formula  space group  theory  result  experiment
Ti₃ZrO₈  P4̄m2  DFT-PBE  a-axis lattice constant 3.860 Å; lattice parameter c 9.980 Å; mass per unit volume 4.051 g/cm3; mean nearest-neighbor separation 1.981 Å; minimum first-shell distance around Zr 2.026 Å; longest center-to-vertex distance in the Zr coordination polyhedron 2.210 Å  -
anti-Ruddlesden-Popper Sr4P2O  I4/mmm  DFT-PBE  a-axis lattice constant 4.824 Å; lattice parameter c 16.03 Å; mass per unit volume 3.813 g/cm3; mean nearest-neighbor separation 2.705 Å; minimum first-shell distance around P 3.029 Å; longest center-to-vertex distance in the P coordination polyhedron 3.473 Å  a = 4.794 Å